TaNi2Te3 [P21/m]
functional: r2SCAN+D3(BJ)
volume: 22.5 Å³ per atom

CaAg2Ga [R-3m, #166]
functional: r²SCAN
volume: 21.7 Å³ per atom

SrCaRu4Ga10 [C2/m]
functional: PBEsol
volume: 17.8 Å³ per atom

silver nickelate [C2/m, #12]
functional: PBEsol
volume: 11.2 Å³ per atom
experiment: AgNiO2 (R-3m): volume 11.45 Å³/atom (diffraction)

Zr2RuPtGe2 [Pmc21, #26]
functional: r²SCAN
volume: 16.9 Å³ per atom

ordered ZnGe0.5Si0.5As2 [I-4, #82]
functional: PBEsol+D3(BJ)
volume: 21.3 Å³ per atom

Cs3Al2GaBi3H3 [R3, #146]
functional: HSE06
volume: 30.4 Å³ per atom

niobium-germanium [Cmcm, #63]
functional: PET-MAD-S 1.6 (machine-learned potential)
volume: 17.1 Å³ per atom
experiment: Nb3Ge (Pm-3n): volume 17.25 Å³/atom (diffraction)

Zn2GePbAs4 [Fmm2, #42]
functional: PBEsol
volume: 24.2 Å³ per atom

ZnAl2Se2S2 [P-42m, #111]
functional: MS1
volume: 22.5 Å³ per atom

In3BiSSeTe4 [Cm, #8]
functional: r2SCAN+D3(BJ)
volume: 29.4 Å³ per atom

BaBi2O6 [P-31m, #162]
functional: LDA
volume: 17.2 Å³ per atom